Computed values

* Janus SSeSn in P3m1, ultrathin sheet, 1L nanosheet: DFT (PBEsol) computed smallest direct gap 1.325 eV
* ordered Sn0.5Si0.25Ge0.25SSe in C2: DFT-LDA mean electron effective mass 0.27 electron masses
* zinc-blende GaN in F-43m: HSE06@PBE computed band gap 3.01 eV [expt.: band gap 3.3 eV (cubic)]
* AlN2OTa in Cc, W on the Ta site (W_{Ta}), 1/6 substitution: r2SCAN meta-GGA net spin moment of the cell 1 μB, largest spin moment on one atom 0.249 μB
* β-BFe(001) surface in Pnma, 4.0 Å thick layer: DFT (PBE) mean distance to the nearest neighbour 1.866 Å, distance between the film's outermost nuclei 2.849 Å, shortest distance between two atoms 1.671 Å
* O2Zr(001) surface in Pnma, 9.7 Å thick layer: rigid-ion Morse (force field) surface energy 0.93 J/m² [expt.: O2Zr (monoclinic, P21/c): mean surface energy 2.9 J/m² (surface enthalpy, hydrated surface, averaged over facets, calorimetry on nanoparticles)]
* PtSc2Zn, (110)-oriented film, t ≈ 9 Å, outermost Sc atoms replaced with Ta: DFT (PBEsol) work function 4.36 eV
* MgSe3Zn2(11-20) surface in P3m1, 8.1 Å thick layer: DFT-LDA electron affinity 3.89 eV
* C2N2Nb3Ti in P-6m2, neutral N vacancy (V_{N}), 32-atom supercell, elemental reference states: DFT (PBE) formation energy 2.00 eV
* B4TaZr in P6/mmm, Mo on the Zr site (Mo_{Zr}), 1/4 substitution: DFT (PBEsol) lattice constant a 3.105 Å, lattice constant c 6.718 Å, mean distance from the doped site to its 12 nearest neighbours 2.479 Å, change in volume per atom -1.829 %
* Ag in Fm-3m, neutral Ag vacancy, 27-atom cell, from the pure elements: SCC-DFTB (tight binding) formation energy 1.18 eV [expt.: Ag (Fm-3m): vacancy formation energy 25 kcal/mol, or 1.08 eV (average of experimental values)]
* ordered TaTe0.5SeS0.5 in P3m1: PBE+D3(BJ) formation energy -0.74 eV per atom
* CuAu-ordered AgInSe2 in P-4m2: r2SCAN meta-GGA elastic constant C44 18.09 GPa, Poisson's ratio (Hill average) 0.378, longitudinal speed of sound in a polycrystal 3.519 km/s, transverse speed of sound in a polycrystal 1.559 km/s, elastic Debye temperature 172.5 K [expt.: AgInSe2 (I-42d): transverse speed of sound 1.51 km/s (by ultrasonic resonance interference, on a polycrystal); AgInSe2 (chalcopyrite, I-42d): Debye temperature 138 K (single crystal); AgInSe2 (tetragonal chalcopyrite, I-42d): longitudinal speed of sound 3.296 km/s (ceramic, ultrasonic resonance interference)]
* Ge6Ti9W in Amm2, Sb on the Ge site (Sb_{Ge}) (site 2 of 4), 1/12 substitution: SevenNet-0 (machine-learned potential) substitution energy 0.78 eV
* GeSiO4 in P21, (001) surface, 14.1 Å film: r2SCAN meta-GGA electron affinity 4.89 eV
* ordered In0.5Al0.5As0.5P0.5(11-20) surface in P3m1, 6.2 Å thick layer: DFT (PBEsol) electron affinity 4.28 eV
* chalcopyrite AgGaSe2(110) surface, 4.3 Å thick layer: PBEsol+D3(BJ) ionization potential 6.04 eV
* α-cristobalite SiO2 in P41212, (001) surface, 10.6 Å film: MACE-MPA-0+D3(BJ) (machine-learned potential) surface energy 2.09 J/m² [expt.: SiO2 (amorphous): mean surface energy 0.259 J/m² (296 K, heat of solution)]
* ScGa2AlN4 in P-42m, Pb substituting for Ga, 1 in 8: SCAN (remark: doubtful: it includes the strain energy of another functional's geometry) substitution energy 3.84 eV
* Ge4PdPt3 in Pm: WC density of states within about 0.4 eV of the Fermi level 0.274 states/eV per atom
* TiHfCN in P4/mmm, neutral Ti vacancy, under -1% of biaxial strain in the (001) plane (on the ordered crystal's own axes), 32-atom cell: DFT (PBEsol) density of states within about 0.4 eV of the Fermi level 0.244 states/eV per atom
* S5SeSn3 in P3m1, Bi on the S site (Bi_{S}) (site 2 of 5), 1/20 substitution: HSE06 hybrid DFT net spin moment of the cell 1 μB, largest spin moment on one atom 0.376 μB
* ε-Fe(0001) surface, 21.1 Å thick layer: DFT-LDA (remark: doubtful) density of states within about 0.2 eV of the Fermi level 1.358 states/eV per atom
* Sn4S5Se3 in R3m, neutral Se-on-S antisite (site 3 of 3), 24-atom cell, from the pure elements: DFT (PBE) formation energy 0.05 eV